DFT results

| compound | symmetry | method | mean atomic volume [Å3/atom] | experimental value |
|---|---|---|---|---|
| KI2O5F | Pc | r2SCAN+rVV10 | 18 | - |
| GeSbS2I | P21/m | r2SCAN+rVV10 | 27 | - |
| LuCuHgSe3 | R3m | GGA-PBE | 26 | - |
| Li2Mg2In | P4/mbm | r²SCAN | 20 | - |
| ZrIn3 | Pm-3m | r²SCAN | 22 | - |
| LaAlSi | I41md | GGA-PBEsol | 22 | - |
| cubic K2SiH6 | Fm-3m | r²SCAN | 13 | - |
| SbAsI3Br3 | R3 | r2SCAN+rVV10 | 37 | - |
| Nb4HTe2 | P-4m2 | r2SCAN+rVV10 | 19 | - |
| YIrC | P42/mmc | LDA | 16 | - |
| TiGeTe6 | C2/m | r2SCAN+rVV10 | 31 | - |
| Li2Ge2S5 | Cmc21 | r²SCAN | 22 | - |
| BaHgGe2Se6 | C2 | GGA-PBE | 31 | - |
| 2H-copper indium oxide | - | r²SCAN | 14 | CuInO2 (R-3m): volume 13.60 Å³/atom (diffraction) |
| Zn2Si2O3(BO3)2 | P21 | r2SCAN+rVV10 | 13 | - |
| Zr2Ga3 | Fdd2 | r²SCAN | 18 | volume 17.85 Å³/atom (diffraction) |
| GePBr7 | R3 | r2SCAN+rVV10 | 34 | - |
| thallous hydroxide | Cmc21 | HSE06+D3 | 17 | - |
| LaRu3Si2 | P6/mmm | r²SCAN | 17 | LaRu3Si2 (P63/m): volume 16.55 Å³/atom (diffraction) |
| Pt3Pb2Se2 | Cmcm | r2SCAN+rVV10 | 23 | - |
| LiY2Si2 | P4/mbm | GGA-PBE | 21 | - |
| BaIn2PbBi | I-4m2 | r²SCAN | 34 | - |
| Rb2SiTe3 | C2/m | r2SCAN+rVV10 | 40 | - |
| CsAu(OH)2 | P1 | r²SCAN | 20 | - |
| Cs2CaSiO4 | I-4 | r²SCAN | 20 | - |
| Li4H | Pm-3m | r²SCAN | 15 | - |
| Mg3Hg2 | P4/mbm | r²SCAN | 22 | - |
| NaPbCl3 | R-3 | r2SCAN+rVV10 | 28 | - |
| AgCdVO4 | Fdd2 | r²SCAN | 14 | AgCdVO4 (Pnma): volume 13.29 Å³/atom (diffraction) |
| KNa2BP2 | P42/mnm | r2SCAN+rVV10 | 25 | - |
| ThWO4(TeO3) | P21/c | r²SCAN | 14 | volume 13.47 Å³/atom (293 K, diffraction) |
| Na2CdSe2 | P3m1 | r2SCAN+rVV10 | 25 | - |